Computed values

Compound, Space group, Case, lab value, Method, Remark, Result
InY2ScO6, "R3, No. 146", -, -, MACE-MPA-0 (machine-learned potential), -, minimum optical phonon frequency ω_min at the Γ point (imaginary modes negative) 141.9 cm⁻¹
Ta5Hf2C7, "I4/mmm, No. 139", uniaxial strain ∥ [110]: +1%, -, PBE, -, mean transverse normal strain -0.145 %
21R-SiC, -, ε_biax = -1.6% in the (0001) plane, unstrained SiC (P3m1): volume 10.35 Å³/atom (diffraction), PET-OMat-S (machine-learned potential), -, cell volume per atom 10 Å³/atom
Al2Ta5C3, "R-3m, No. 166", at p = 16 GPa, -, SevenNet-l3i5 (machine-learned potential), -, cell volume per atom 13 Å³/atom
Ba2CdHgSe4, Pmn21, -, -, PBEsol, -, theoretical Eg^dir 0.973 eV
ReMo3S8, "P-6m2, No. 187", at p = 1 GPa, -, optB88-vdW, -, theoretical band gap 0.0 eV
TiVFe2, P4/mmm, -, -, MACE-MPA-0 (machine-learned potential), -, minimum optical phonon frequency ω_min at the Γ point (imaginary modes negative) 157.4 cm⁻¹
SnSiO4, Cmmm, "+1% uniaxial strain along [100], other dimensions held", -, PBE, -, average distance from each atom to its closest neighbor 1.864 angstrom; smallest first-neighbour distance of silicon 1.793 angstrom; longest Si bond length in the first coordination shell 1.880 angstrom
rock-salt TiC, Fm-3m, at 3 GPa, TiC (Fm-3m) at ambient pressure: volume 10.13 Å³/atom (diffraction), PET-OMat-S (machine-learned potential), -, cell volume per atom 10 Å³/atom
Nb2RuVO8, "Immm, No. 71", "(001)-plane biaxial strain: +2%, cell clamped out of plane", -, PBEsol, doubtful, average distance from each atom to its closest neighbor 1.994 angstrom; smallest first-neighbour distance of ruthenium 2.016 angstrom; longest Ru bond length in the first coordination shell 2.068 angstrom
ordered LiCd0.5Zn0.5P, "R3m, No. 160", -, -, PBE+D3, -, directional harmonic mean hole mass ⟨1/mh*⟩⁻¹ 0.188 m_e
NiRb2Te2, "Immm, No. 71", -, -, LDA, -, minimum optical phonon frequency ω_min at the Γ point (imaginary modes negative) 43.86 cm⁻¹
SiGe11, P3m1, -0.75% uniaxial strain along [11-20], -, PBE, -, "elastic strain energy 0.515 meV per atom; uniaxial stress (+ tensile, − compressive) -0.939 GPa"
TiCdCu2Te4, "I-42m, No. 121", uniaxial strain ∥ [110]: +1%, -, PBEsol, -, theoretical band gap 0.3 eV
rock-salt GaAs, Fm-3m, -, "GaAs (zincblende, F-43m): formation enthalpy -74.1 kJ/mol, or -0.384 eV/atom (298.15 K)", PBE+D3(BJ), -, heat of formation -0.1 eV per atom
ordered MgSn0.5Si0.5O3, "R3, No. 146", uniaxial strain ∥ [0001]: +2.4%, -, MACE-MPA-0+D3(BJ) (machine-learned potential), -, "elastic strain energy 4.425 meV per atom; uniaxial stress (+ tensile, − compressive) 5.660 GPa"